We ran GGA-PBEsol on Pt2ZnSn [F-43m, No. 216] (remark: without LO-TO splitting) and found that its top optical phonon is 162 cm⁻¹. When unstrained InP (zincblende, F-43m) is measured, the highest zone-centre phonon is 308.2 cm⁻¹ (4.2 K, quoted from earlier work). We ran DFT-LDA on rock-salt InP (lattice fixed to that of InAs) (remark: without LO-TO splitting) and found that its top optical phonon is 112 cm⁻¹. When Ag4OS [P-43m] is calculated with MACE-MPA-0 (machine-learned potential) (remark: without LO-TO splitting), the top optical phonon is 466 cm⁻¹. When ZrSiC2 [P6_3mc, No. 186] is calculated with GGA-PBEsol (remark: without LO-TO splitting), the top optical phonon is 820 cm⁻¹. When Al3As2Sb [P3m1, No. 156] ((11-20) biaxial strain, ε_∥ = -4.5%, ε_⊥ = 0) is calculated with PET-OMat-S+D3(BJ) (machine-learned potential) (remark: without LO-TO splitting), the top optical phonon is 413 cm⁻¹. When Ni3GeSi2 [P21/m] is calculated with PET-OMat-S (machine-learned potential) (remark: without LO-TO splitting), the top optical phonon is 381 cm⁻¹. We ran GGA-PBE on TiSiO4 [P-6m2] (-0.5% uniaxial strain along [11-20]) (remark: without LO-TO splitting) and found that its top optical phonon is 1166 cm⁻¹. We ran PBE+D3(BJ) on AuScBr4 [C2/m, No. 12] (remark: without LO-TO splitting) and found that its top optical phonon is 262 cm⁻¹. We ran PET-OMAD-S (machine-learned potential) on HfVB2 [Pmn2_1, No. 31] (remark: without LO-TO splitting) and found that its top optical phonon is 703 cm⁻¹. We ran SevenNet-l3i5 (machine-learned potential) on TiGe2S2O4 [P1] (remark: without LO-TO splitting) and found that its top optical phonon is 838 cm⁻¹. We ran GGA-PBE on a sheet of ZrTe2 (remark: without LO-TO splitting) and found that its top optical phonon is 210 cm⁻¹. When CdCuCl4 [I-4, No. 82] is calculated with MACE-MPA-0 (machine-learned potential) (remark: without LO-TO splitting), the top optical phonon is 283 cm⁻¹.